Calculated properties

Q: What does GGA-PBEsol give for ZrMoN2 (P-3m1) (+1% biaxial strain in the (0001) plane)?
A: The computed E_gap is 0.00 eV.

Task: estimate the HSE06@PBE result for Ta2O5 (I4/mmm) (at 10 GPa).
Answer: computed minimum direct band gap 3.673 eV
Experiment gives Ta2O5 (Amm2) at ambient pressure a band gap of 4.0 eV (powder, diffuse reflectance).

Task: estimate the GGA-PBE result for Al3N2As (P3m1).
Answer: C33 251.6 GPa, C44 35.59 GPa, Poisson's ratio (Voigt–Reuss–Hill average) 0.318, Vickers hardness (empirical model) 7.125 GPa, polycrystalline longitudinal sound velocity 6.954 km/s and aggregate shear-wave velocity V_S 3.593 km/s

Task: estimate the GGA-PBE result for NaBiZr2O6 (Fm-3m).
Answer: formation energy per atom -2.43 eV atom⁻¹

Q: What does PET-OMAD-S (machine-learned potential) give for Br3 Cl3 Cs2 Sn2 (Pmm2) (under biaxial strain of +2.4% in the (001) plane, other dimensions fixed)?
A: The energy relative to the unstrained structure is 5.929 meV per atom and the ⟨σ_∥⟩ (tension positive) is 0.970 GPa.

Task: estimate the HSEsol result for Ag1 Cl2 Cu1 (P3m1) (at a pressure of 6 GPa).
Answer: computed minimum direct band gap 1.954 eV

Task: estimate the SevenNet-0 (machine-learned potential) result for Co6 Nb1 Ti1 (P4/mmm) (under uniaxial strain of -1% in the [001] direction).
Answer: energy relative to the unstrained structure 0.294 meV per atom and applied uniaxial stress (σ > 0 for tension) -0.814 GPa

Task: estimate the r²SCAN result for rocksalt CaSe (Fm-3m).
Answer: V/N 26.2 Å³/atom